First-principles data

* Y2Ag2SiGe (P-3m1), 2 + 2 superlattice: GGA-PBEsol mean atomic volume 20.3 Å3/atom
* NiPtAuZn (P4/mmm), 1 + 1 superlattice: PET-OMat-S (machine-learned potential) mean atomic volume 14.5 Å3/atom
* Mn2CoNi (Cmmm): r2SCAN-L net magnetic moment μ 0.80 μB per atom
* Ba2AgIrS4 (Amm2), (2+2) SL: HSE12+SOC calculated Eg 0.00 eV
* Na2SrSeS (P3m1), (1+1) SL: SOGGA mh* (harmonic average over directions) 0.805 m0
* SrCuP (P-6m2): optB86b-vdW DOS near EF (about ±0.4 eV) 0.244 states/eV per atom
* ordered Cu2GeTe0.5S0.5Se2 (Cm), (1+1) SL: PET-OMat-S (machine-learned potential) bulk elastic modulus 59 GPa
* BaSrCaIn2Sb4 (Cm), (1+1) SL: r²SCAN formation enthalpy -0.86 eV atom⁻¹
* VZnAlGa (I-4m2), 1 + 1 superlattice: r²SCAN mean atomic volume 14.1 Å3/atom
* ordered RbAlAs0.5P0.5 (P2/m), (1+1) SL: r²SCAN mean atomic volume 26.9 Å3/atom
* Ti3Nb3Si2 (Pmm2), (1+1) SL: TPSS DOS near EF (about ±0.4 eV) 0.886 states/eV per atom
* MoWIrCo (P4/mmm), (1+1) SL: LDA (remark: doubtful: it includes the strain energy of another functional's geometry) formation enthalpy -0.14 eV atom⁻¹
* ordered PtSn0.5Ge0.5O (Pc), (2+2) SL: LAK (remark: doubtful: it includes the strain energy of another functional's geometry) formation enthalpy -0.90 eV atom⁻¹
* LaCuInGa2 (Imm2): PET-MAD-S 1.6 (machine-learned potential) Hill shear modulus 36.33 GPa, E_VRH 92.56 GPa, polycrystalline Poisson's ratio ν (Hill average) 0.274, longitudinal acoustic velocity (polycrystalline average) 3.977 km s⁻¹, vt (polycrystal) 2.219 km s⁻¹, ΘD (elastic) 268.5 K
* Hg4SrBi2 (R-3m): PET-OMAD-S (machine-learned potential) bulk elastic modulus 38 GPa
* RbZnP (P63/mmc): HSE electron effective mass m* 0.19 m0
* Cu2CrSbTe4 (R-3m), (1+1) SL: r²SCAN formation enthalpy 0.00 eV atom⁻¹
* Heusler TaCo2Al: r²SCAN elastic modulus C44 147.1 GPa, maximum local spin moment 1.169 μ_B, polycrystalline Poisson's ratio ν (Hill average) 0.262, longitudinal acoustic velocity (polycrystalline average) 6.001 km s⁻¹, vt (polycrystal) 3.407 km s⁻¹, ΘD (elastic) 479.9 K; vs measured: ordered moment 0.75 μB (for Co)
* Zr4CoRh (P4/nmm), (2+2) SL: GGA-PBEsol DOS near EF (about ±0.4 eV) 0.964 states/eV per atom, spin polarisation in the vicinity of the Fermi level -4.68 %, maximum local spin moment 0.483 μ_B
* LaSc3As4 (Cmmm): BEEF-vdW DOS near EF (about ±0.4 eV) 0.153 states/eV per atom
* ordered Mg0.75Zn0.25Se0.5S0.5 (Cmm2), (1+1) SL: PBEsol+D3 calculated Eg 2.39 eV
* Ba2SrMgS4 (P2/m): r²SCAN mean atomic volume 27.6 Å3/atom
* Co2Cu3Pd3 (Pmmm), (1+1) SL: v2-sregTM (remark: doubtful: the run may have ended in a false, metastable or unconverged electronic or spin state) DOS near EF (about ±0.4 eV) 0.733 states/eV per atom, spin polarisation in the vicinity of the Fermi level -56.23 %, maximum local spin moment 2.177 μ_B
* Ca2ZrPbO6 (C2/m): HSE D_calc 5.871 g/cm3, mean NN distance 2.137 angstrom, unit-cell parameter a 9.909 angstrom, unit-cell parameter b 5.803 angstrom, unit cell dimension c 5.700 angstrom, β angle of the conventional unit cell 125.0 degrees